Simulation summary

NaZr$_2$BiTe$_2$ (R-3m), pressure: 1.5 GPa by DFT (r2SCAN) => lattice parameter a 4.177 angstrom, c 32.52 angstrom, volumetric mass density 6.788 g cm⁻³, mean nearest-neighbor separation 2.977 angstrom, minimum first-shell distance around Na 3.157 angstrom, maximum distance from Na to its first-shell neighbors 3.157 angstrom
Cd$_2$Zn$_2$S$_3$Te (R3m) by DFT (r2SCAN) => lattice parameter a 4.075 angstrom, c 40.85 angstrom, volumetric mass density 4.912 g cm⁻³, mean nearest-neighbor separation 2.441 angstrom
LuScTi$_4$Co$_6$ (I4/mmm), pressure: 2.5 GPa by DFT (r2SCAN) => lattice parameter a 4.278 angstrom, c 18.51 angstrom, volumetric mass density 7.501 g cm⁻³, mean nearest-neighbor separation 2.580 angstrom, minimum first-shell distance around Co 2.518 angstrom, maximum distance from Co to its first-shell neighbors 3.025 angstrom
LiBeAs (P4/nmm) by DFT (r2SCAN) => lattice parameter a 3.740 angstrom, c 6.182 angstrom, volumetric mass density 3.491 g cm⁻³, mean nearest-neighbor separation 2.433 angstrom [observed: a = 3.749, c = 6.219 Å (X-ray diffraction), density 3.41 g/cm³ (ZrSiS type, single crystal)]